First-principles data

Formula	Symmetry	Case	Functional	Remark	Result	expt.
Ag2CrS2F	P-3m1	uudd state	GAM	-	net magnetization 0.00 Bohr magnetons per atom	-
TaReTe4	Pmmn	-	r²SCAN+rVV10	-	volume per atom 26.2 Å³ per atom	-
C28H15N5	P-1	at p = 1 GPa	rVV10	-	maximum first-shell bond length around nitrogen 1.170 Å; volume strain εV -6.140 %	-
Li3N	Cmcm	-	DFT-r2SCAN	-	volume per atom 8.4 Å³ per atom	Li3N (P6/mmm): volume 11.36 Å³/atom (diffraction)
Ti2Pd3NiGe3	Amm2	+3% biaxial strain parallel to (001), zero out-of-plane strain	DFT-r2SCAN	-	mean distance to the closest neighbouring atom 2.558 Å; shortest Ge–neighbor distance in the first coordination shell 2.477 Å; maximum first-shell bond length around germanium 2.893 Å	-
HfSi4C4Sn	Cm	+3% biaxial strain parallel to (001), zero out-of-plane strain	DFT-HSE06	-	calculated band gap Eg 0.00 eV	-
TaFeGa5	P4/mmm	-	SOGGA	-	near-Fermi-level density of states (DOS, window half-width ≈ 0.2 eV) 0.509 states/eV per atom	-
FePtCo14	Amm2	-	DFT-r2SCAN	-	net magnetization 1.78 Bohr magnetons per atom	-
C22H14N2	P21/c	at p = 1.5 GPa	PET-MAD-S 1.6+D3(BJ) (machine-learned potential)	without LO-TO splitting	ω_max(Γ) 3560 1/cm	-
SrCaSiO4	Cmcm	-	DFT-PBEsol	-	ΔEf -3.00 eV/atom	-
GaSeCl	Pmmn	-	HSE06+D3	-	calculated minimum vertical band gap 1.613 eV; median optical transition energy 6.477 eV	-
Zr2PtCo3Si4	P-4m2	-	DFT-PBEsol	-	minimum optical phonon frequency ω_min at the Γ point (imaginary modes negative) 94.37 1/cm	-